1. wurtzite indium monoantimonide: PET-OMat-S (machine-learned potential) (remark: without LO-TO splitting) highest-frequency Γ mode without LO–TO splitting 163 cm-1; vs expt.: InSb (zincblende, F-43m): highest zone-centre phonon 179.6 cm⁻¹ (300 K, polarized micro-Raman)
2. MgCd₂ZnS₄ (space group R3m, #160): r²SCAN hole conductivity effective mass (directional harmonic mean) 0.469 mₑ
3. TiSnSe₄, freestanding sheet: r²SCAN E_vac − E_F 6.05 eV
4. LuNbO4 (space group P-4m2): MS2 (remark: doubtful: it includes the strain energy of another functional's geometry) ΔH_f -3.02 eV per atom
5. CdHgSeTe (space group P3m1, #156), -0.5% uniaxial strain along [0001]: Stillinger-Weber (force field) lowest zone-centre optic mode frequency (negative when imaginary) 52.13 cm-1
6. HfSiO₄ (hafnium(IV) silicate) (space group Cmmm, #65): HSE calculated E_g 3.41 eV; vs expt.: HfSiO4 (amorphous): band gap 6.0 eV
7. ZrTaC₂ (space group P4/mmm, #123): GGA-PBE cell parameter a 3.245 Å, lattice parameter c 4.563 Å, theoretical density 10.24 g/cc, average distance from each atom to its closest neighbor 2.281 Å, d_min(Ta–first shell) 2.281 Å, maximum first-shell Ta–neighbour separation r_max 2.294 Å
8. Mg₂Cd₃Hg₃S₈ (space group P222, #16), on the lattice of Mg2Cd3Hg3Se8: r²SCAN hole conductivity effective mass (directional harmonic mean) 0.331 mₑ
9. InPO3 (space group R3m): rev-vdW-DF2 lowest zone-centre optic mode frequency (negative when imaginary) 64.46 cm-1
10. Ge2P2Te, sheet, +1.2% biaxial strain in its plane: GGA-PBEsol E_vac − E_F 5.00 eV
11. Pb₂ZrHfO₆ (space group P4mm, #99): PW91 electron band mass 0.32 mₑ
12. WVS₃Se (space group P3m1, #156): GGA-PBE (remark: doubtful: it includes the strain energy of another functional's geometry) ΔH_f -0.75 eV per atom
13. Pb₃Si₅ (space group Amm2, #38): MACE-MPA-0 (machine-learned potential) volume 27.6 Å^3/atom
14. MnFeB₈ (space group P2/m, #10): GGA-PBE (remark: doubtful) average DOS within approximately ±0.2 eV of the Fermi level 0.190 states/eV per atom, electron spin polarization in an energy window around E_F -12.38 %
15. BN (space group F-43m), at 3 GPa: GGA-PBE (remark: without LO-TO splitting) highest-frequency Γ mode without LO–TO splitting 1038 cm-1; vs expt.: BN (F-43m) at ambient pressure: highest zone-centre phonon 1054 cm⁻¹
16. B2 titanium nickelide (space group Pm3̄m, #221): LDA K_0 193 GPa; vs expt.: bulk modulus 140 GPa (B2)
17. In2TeS (space group P4/mmm): GGA-PBEsol average DOS within approximately ±0.2 eV of the Fermi level 0.361 states/eV per atom, average Fermi velocity 8.993 10⁵ m/s
18. SrCaHfPbO6 (space group F-43m): r²SCAN (remark: doubtful) hole conductivity effective mass (directional harmonic mean) 1.266 mₑ
19. IrCo (space group P63/mmc): rSCAN (remark: not the ground state; doubtful: the k-mesh, or the interpolation on it, may be too coarse) average DOS within approximately ±0.2 eV of the Fermi level 0.850 states/eV per atom, average Fermi velocity 3.883 10⁵ m/s, electron spin polarization in an energy window around E_F -51.49 %
20. HfZr₄CN₄ (space group R3m, #160), -3% biaxial strain in the (0001) plane: PET-MAD-S 1.6 (machine-learned potential) strain energy E_s 28.75 meV atom⁻¹, average in-plane normal stress (+ tensile, − compressive) -12.93 GPa
21. Fe₃CoB₄ (space group Pm, #6), +2% uniaxial strain along [001]: LDA calculated E_g 0.00 eV
22. ordered MoS₁.₅Se₀.₅ (space group P6̄m2, #187): PBE+D3(BJ) ΔH_f -0.92 eV per atom
23. CsRb₃Cr₂F₁₂ (space group P4̄m2, #115): r²SCAN calculated lowest unoccupied minus highest occupied band energy on the Brillouin-zone sampling grid (can exceed the band gap, 0 if smaller than 0.1 eV) 0.67 eV
24. K₄P₃I₃ (space group Cm, #8), on the lattice of K4P3Br3: HSE06@PBE calculated direct gap E_g,dir 2.378 eV